First-principles data

Compound & Symmetry & System & Functional & Remark & Result & measured \\
\hline
1T-hafnium diselenide & P$\bar{3}$m1, #164 & - & r2SCAN+rVV10 & without LO-TO splitting & maximum zone-center phonon frequency (no LO-TO splitting) 222 cm-1 & - \\
CrMoC & P3m1, #156 & - & SevenNet-l3i5 (machine-learned potential) & - & G$_{VRH}$ 74.81 GPa; E$_{Hill}$ 205.6 GPa; elastic stiffness c11 386.4 GPa; elastic stiffness c12 212.2 GPa; elastic stiffness c13 217.3 GPa; elastic stiffness c33 380.4 GPa & - \\
Cd$_{3}$SeTe$_{2}$ & Imm2, #44 & +0.75% (001) biaxial strain & HSE06@PBE & - & calculated E$_{g}$^dir 1.281 eV & - \\
RbCuInN$_{2}$ & P$\bar{4}$m2, #115 & - & LDA & - & ΔH$_{f}$ 0.29 eV atom⁻¹ & - \\
Cs$_{2}$BrI & P4/mmm, #123 & - & PBE & - & bulk modulus 9 GPa & - \\
Al5Ga3Te4Se4 & - & sheet, -1.6% biaxial strain in its plane & HSE06@PBE & - & calculated E$_{g}$^dir 1.741 eV & - \\
WPdSi & Cm & - & revTPSS & - & D(E) averaged from about 0.4 eV below to about 0.4 eV above E$_{F}$ 0.557 states/eV per atom & - \\
nickel disilicide & Fm$\bar{3}$m, #225 & -0.8% (110) biaxial strain & PBE & - & D(E) averaged from about 0.2 eV below to about 0.2 eV above E$_{F}$ 0.302 states/eV per atom; mean Fermi speed 6.753 10⁵ m/s; strain energy 1.107 meV/atom; average of the two in-plane principal stresses (tension taken as positive) -1.731 GPa & - \\
Cd$_{3}$Hg$_{3}$Zn$_{2}$Se$_{8}$ & Cmm2, #35 & +2.4% (001) biaxial strain, out-of-plane dimension fixed & PBEsol & doubtful & strain energy 10.27 meV/atom & - \\
Rb$_{2}$Se$_{3}$ & Cmc2$_{1}$, #36 & -0.75% [010] uniaxial strain & RPBE & - & electron effective mass m* 0.48 m₀ & - \\
BaCrSb$_{2}$ & I4/mmm, #139 & under an applied pressure of 3 GPa & PBEsol & - & D(E) averaged from about 0.2 eV below to about 0.2 eV above E$_{F}$ 0.697 states/eV per atom; largest on-site spin moment 2.956 Bohr magnetons & - \\
CaAl2Si2-type BaMg$_{2}$As$_{2}$ & - & - & PBE & - & density ρ 4.049 g cm⁻³; mean nearest-neighbor separation 2.851 angstrom; unit-cell edge length a 4.518 angstrom; c-axis length 7.790 angstrom; average nearest-neighbor distance at the 4-coordinate As site 2.729 angstrom & - \\
theta-alumina & - & +1.5% (001) biaxial strain & PBE & - & electron effective mass m* 0.36 m₀ & - \\
Zr2WTiSi4 & Pm & -1.6% uniaxial strain along [100] & r2SCAN & - & V/N 15.8 A^3/atom & - \\
Sn$_{4}$S$_{5}$Se$_{3}$ & Cm, #8 & ordered Cm structure with 46% unlike-atom pairs & HSE06@PBE & - & calculated E$_{g}$^dir 1.286 eV & SnS1.25Se0.75 (alloy, P-3m1): optical gap 1.71 eV (300 K, piezoreflectance) \\
willemite-II silicon nitride & - & under an applied pressure of 16 GPa & PBEsol & - & calculated E$_{g}$^dir 4.286 eV & Si3N4 (cubic spinel, Fd-3m) at ambient pressure: band gap 4.8 eV (powder, soft X-ray absorption and emission spectroscopy) \\
KYS$_{2}$ & R$\bar{3}$m, #166 & - & PBE & without LO-TO splitting & maximum zone-center phonon frequency (no LO-TO splitting) 264 cm-1 & - \\
Al$_{4}$N$_{3}$P & P3m1, #156 & - & PBE+D3(BJ) & doubtful & D(E) averaged from about 0.4 eV below to about 0.4 eV above E$_{F}$ 0.375 states/eV per atom & - \\
MnFeNi & I4mm & +1.5% uniaxial strain along [001] & PBEsol & not the ground state & D(E) averaged from about 0.2 eV below to about 0.2 eV above E$_{F}$ 1.424 states/eV per atom; mean Fermi speed 2.212 10⁵ m/s; spin polarization near E$_{F}$ 46.63 %; largest on-site spin moment 2.275 Bohr magnetons & - \\
BaPbHf$_{2}$O$_{6}$ & P4/mmm, #123 & under an applied pressure of 5 GPa & revPBE & - & V/N 14.5 A^3/atom & - \\
Zr$_{6}$AgGa$_{2}$ & P$\bar{6}$2m, #189 & - & SevenNet-0 (machine-learned potential) & - & G$_{VRH}$ 11.13 GPa; E$_{Hill}$ 32.21 GPa; elastic stiffness c11 113.5 GPa; elastic stiffness c12 95.84 GPa; elastic stiffness c13 96.46 GPa; elastic stiffness c33 104.2 GPa & - \\
Si$_{2}$CGe & P3m1, #156 & - & PBE & - & unit-cell edge length a 3.460 angstrom; c-axis length 23.76 angstrom; density ρ 3.796 g cm⁻³; mean nearest-neighbor separation 2.068 angstrom; min. Si–1NN distance 1.899 angstrom; maximum distance from Si to its first-shell neighbors 2.372 angstrom & - \\
MnAuNiIn & F$\bar{4}$3m, #216 & - & PBEsol & - & D(E) averaged from about 0.2 eV below to about 0.2 eV above E$_{F}$ 0.571 states/eV per atom; mean Fermi speed 5.765 10⁵ m/s; spin polarization near E$_{F}$ -29.09 %; largest on-site spin moment 3.591 Bohr magnetons & - \\
Y$_{2}$GeSiO$_{7}$ & Cm, #8 & +1.5% (010) biaxial strain, out-of-plane dimension fixed & PBE & - & strain energy 5.416 meV/atom; average of the two in-plane principal stresses (tension taken as positive) 4.389 GPa & - \\
HfTi3O8 & Cmmm & - & HSE06 & - & calculated E$_{g}$^dir 3.617 eV & - \\
ScInGa$_{2}$S$_{6}$ & P$\bar{3}$m1, #164 & - & PBE & - & softest optical mode frequency at q = 0 (negative if unstable) -84.14 cm-1 & - \\
copper(II) sulfide & Fm$\bar{3}$m, #225 & - & rev-vdW-DF2 & - & calculated VBM–CBM gap 0.00 eV & - \\
Ge$_{3}$Si & P3m1, #156 & under +2.25% shear between [0001] and [11$\bar{2}$0] & PET-OMat-S (machine-learned potential) & - & softest optical mode frequency at q = 0 (negative if unstable) 63.25 cm-1 & - \\
NiCdPb$_{8}$ & C222, #21 & - & r2SCAN & - & D(E) averaged from about 0.2 eV below to about 0.2 eV above E$_{F}$ 0.501 states/eV per atom & - \\
ZrHfGe$_{2}$ & Immm, #71 & - & PBE & - & V/N 19.2 A^3/atom & - \\
Mo$_{3}$InSe$_{3}$ & P6$_{3}$/m, #176 & +3% [11$\bar{2}$0] uniaxial strain, lateral dimensions fixed & PBE & - & calculated VBM–CBM gap 0.00 eV & unstrained Mo3InSe3 (P63/m): band gap 0 eV (a metal, no gap) \\
PtCu4 & R-3m & - & PET-OMat-S (machine-learned potential) & without LO-TO splitting & maximum zone-center phonon frequency (no LO-TO splitting) 246 cm-1 & - \\